Calculations on Li4Pd2AgAl (R-3m) with rev-vdW-DF2 yield a computed bandgap energy of 0.00 eV. With MACE-MPA-0 (machine-learned potential), we obtain for Hf2PtNiSi2 (P21/m) a formation energy of -0.99 eV per atom. With MACE-MPA-0 (machine-learned potential), we obtain for tetragonal diplatinum silicide (under biaxial strain of +3.6% in the (110) plane) (remark: doubtful) a lowest zone-center optical phonon frequency (negative if imaginary) of 120.5 cm^-1. As measured, InN (P63mc) has a C12 of 104 GPa (wurtzite, 300 K). As measured, InN (P63mc) has a C11 of 225 GPa (film, grazing-incidence inelastic x-ray scattering), a C13 of 108 GPa (film, grazing-incidence inelastic x-ray scattering) and a C33 of 265 GPa (film, grazing-incidence inelastic x-ray scattering). Calculations on wurtzite indium(III) nitride (P63mc) with GGA-PBE yield a shear modulus (VRH average) of 53.27 GPa, a Hill Young's modulus E_H of 139.5 GPa, a second-order elastic constant C11 of 199.6 GPa, a second-order elastic constant C12 of 92.90 GPa, a second-order elastic constant C13 of 75.48 GPa and a second-order elastic constant C33 of 207.9 GPa.